Simulation summary

[PBEsol] Ga3NP2 (space group P6_3mc), at the lattice parameters of Al3NP2: calculated band gap E_g = 0.0 eV
[PBEsol] PbSnSSe (space group R3m), under biaxial strain of +2.4% in the (0001) plane: strain energy = 7.083 meV/atom, mean in-plane stress σ_∥ (positive = tensile) = 1.779 GPa
[r2SCAN] ordered Ag2ZnIn0.5Ga0.5 (space group Cmmm): electronic DOS in a window of about ±0.4 eV centered on the Fermi energy = 0.277 states/eV per atom, maximum phonon frequency at Γ (simulation cell) = 170.8 1/cm, alloy formation enthalpy from the I4/mmm parent compounds Ag2ZnIn and Ag2ZnGa = 6.251 meV/atom
[PBEsol] BaSrLaTaO6 (space group R3): E_f = -3.2 eV per atom
[PET-OMat-S (machine-learned potential)] SrPbCu2P2 (space group P-3m1), at the lattice parameters of SrPbCu2As2 (remark: without LO-TO splitting): highest Γ-point phonon frequency = 199 1/cm
[HSE12] Ba3In2O6 (space group I4/mmm), +4.5% shear strain between [110] and [001]: calculated band gap E_g = 2.5 eV [experiment: unstrained Ba3In2O6 (tetragonal, I4/mmm): band gap = 2.8 eV (powder)]
[HSE06] ZnWO4 (space group I4_1/a): mass density = 7.415 g/cm³, ⟨d_NN⟩ = 1.827 Å, unit-cell parameter a = 4.787 Å, lattice parameter c = 12.24 Å, average nearest-neighbor distance at the 8-coordinate Zn site = 2.371 Å [experiment: ZnWO4 (P2/c): density = 7.8 g/cm³ (experimental density)]
[PET-MAD-S 1.6 (machine-learned potential)] PdPbF6 (space group R-3m): volume per atom = 13 Å³/atom
[PBEsol] SrMgCu2Si2 (space group P-3m1): calculated band gap E_g = 0.0 eV
[MS1] Cu2SO (space group Fmmm): E_f = -0.2 eV per atom
[HISS] Y2Ni2CSi2 (space group C2/m), at a pressure of 1.5 GPa: electronic DOS in a window of about ±0.2 eV centered on the Fermi energy = 0.354 states/eV per atom
[PBEsol] Cu5Ga (space group Cmmm), +2% biaxial strain in the (001) plane: calculated band gap E_g = 0.0 eV
[PBEsol] Al4NPBi2 (space group Pm): E_f = -0.2 eV per atom
[LDA] Ba2SnPbO6 (space group C2/m): electron effective mass = 0.48 m_e
[r2SCAN+D3(BJ)] ordered In0.6Al0.4P0.6Sb0.4 (space group R3m): volume per atom = 27 Å³/atom
[optB88-vdW] ZrPtSe2Te2 (space group P3m1), uniaxially strained by +1.5% along [11-20]: electronic DOS in a window of about ±0.2 eV centered on the Fermi energy = 0.228 states/eV per atom